sodium hexafluorobismuthate(001) [Fm-3m], 13.0 Å slab by DFT-r2SCAN => conduction band minimum below the vacuum level 6.80 eV
CdO₄Sn₃ [Amm2], 2D sheet, 2-layer by PBE+D3(BJ) (remark: doubtful) => conduction band minimum below the vacuum level 4.32 eV
rock-salt sodium chloride(001), 5.6 Å slab by DFT (LDA) => conduction band minimum below the vacuum level 1.38 eV [experimental value: NaCl (Fm-3m): electron affinity = 0.8 eV (published photoelectric threshold minus luminescence-excitation gap)]
Ga2Al3P5 [Cm], (010) surface, 7.7 Å film by DFT (LDA) => conduction band minimum below the vacuum level 4.50 eV
MgCdZnO3 [Imm2], (100) surface, 10.0 Å film by HSE06@PBE => conduction band minimum below the vacuum level 4.44 eV
Janus PtSSe [P3m1], sheet, 1 layer by DFT-PBE (remark: doubtful) => conduction band minimum below the vacuum level 4.80 eV
lead bromide [R-3m], 2D sheet, 2-layer by DFT (LDA) => conduction band minimum below the vacuum level 4.66 eV
S₄Se₃TeZr₄, 2D sheet by DFT-HSE06 (remark: doubtful) => conduction band minimum below the vacuum level 4.84 eV
B₂NP(11-20) [P3m1], 10.1 Å slab by DFT-r2SCAN => conduction band minimum below the vacuum level 3.96 eV
InSbSeTe₂ [R3m], 2D sheet, 2-layer by DFT (LDA) (remark: doubtful) => conduction band minimum below the vacuum level 4.47 eV
Ag₂GeS₃(010) [Cmc2₁], 7.0 Å slab by HSE06@PBE => conduction band minimum below the vacuum level 4.21 eV
rock-salt ScN [Fm-3m], (001) surface, 11.2 Å film by DFT-PBE => conduction band minimum below the vacuum level 3.57 eV
4H-cadmium iodide, 2D sheet, layer number N = 1 by DFT (LDA) => conduction band minimum below the vacuum level 4.03 eV
SnGeN2 [Ima2], (010) surface, 11.5 Å film by DFT-r2SCAN => conduction band minimum below the vacuum level 3.79 eV
HfSe₆Zr₂ [R-3], 2D sheet, 3-layer by PBE+D3(BJ) => conduction band minimum below the vacuum level 5.21 eV
SSb₄Se₂Te₃ [Cm], 2D sheet, 2-layer by r2SCAN+rVV10 (remark: doubtful) => conduction band minimum below the vacuum level 4.15 eV